Simulation summary

According to r2SCAN+rVV10, MgSn2Sb2 (space group P-3m1) has a V/N of 28.6 Å³/atom. At the r2SCAN+rVV10 level, YCu3Sb3 (space group P4/nmm, #129) shows a V/N of 19.8 Å³/atom. At the r2SCAN level, BaIn2Ge6As2 (space group P63/mmc) shows a V/N of 26.1 Å³/atom. At the r2SCAN+U level, V6(PO4)4(OH)3F (space group P1, #1) shows a V/N of 10.9 Å³/atom. At the r2SCAN level, Ba2SrAl2N4 (space group P2_1/c, #14) shows a V/N of 17.0 Å³/atom. At the r2SCAN level, Mo3B (space group P2/m) shows a V/N of 13.0 Å³/atom. According to r2SCAN+U, Ni3IrO5 (space group C2/c, #15) has a V/N of 10.2 Å³/atom. At the r2SCAN level, Sr3Y2Si3 (space group Pc, #7) shows a V/N of 30.4 Å³/atom. At the r2SCAN+U level, AuCrTiMoO6 (space group P1, #1) shows a V/N of 14.6 Å³/atom. According to r2SCAN+U, LiCuO2 (space group Fd-3m, #227) has a V/N of 8.5 Å³/atom. At the r2SCAN+rVV10 level, Ru2InSb5 (space group P2_1, #4) shows a V/N of 24.4 Å³/atom. At the r2SCAN level, KAlBi (space group C2/c, #15) shows a V/N of 35.1 Å³/atom. At the r2SCAN level, TiCo2Pt (space group Fm-3m, #225) shows a V/N of 13.4 Å³/atom. According to r2SCAN+U, CaYNiF7 (space group P2_1, #4) has a V/N of 12.5 Å³/atom. According to r2SCAN+rVV10, PtSeO5 (space group P3, #143) has a V/N of 13.2 Å³/atom. According to r2SCAN, FeScAlVN4 (space group Pc) has a V/N of 11.0 Å³/atom. At the r2SCAN+rVV10 level, 2Ha-tantalum diselenide (spin-restricted) shows a V/N of 22.1 Å³/atom. In the lab, TaSe2 (P63/mmc) shows a volume of 21.58 Å³/atom (diffraction). At the r2SCAN level, GaRuO3 (space group R32) shows a V/N of 10.1 Å³/atom. According to r2SCAN, Fe2Al5Ge3 (space group Pmma, #51) has a V/N of 16.5 Å³/atom. At the r2SCAN level, TiSi2N4 (space group P6_3/mmc, #194) shows a V/N of 10.5 Å³/atom. According to r2SCAN, LiTaIrAl (space group F-43m, #216) has a V/N of 14.4 Å³/atom. At the r2SCAN+rVV10 level, FeSc2RuTe6 (space group Pc, #7) shows a V/N of 25.8 Å³/atom. At the r2SCAN+rVV10 level, FeSi3P5 (space group P1, #1) shows a V/N of 15.7 Å³/atom. According to r2SCAN+rVV10, Cs6Pb3SnTe (space group P6_3mc, #186) has a V/N of 51.0 Å³/atom.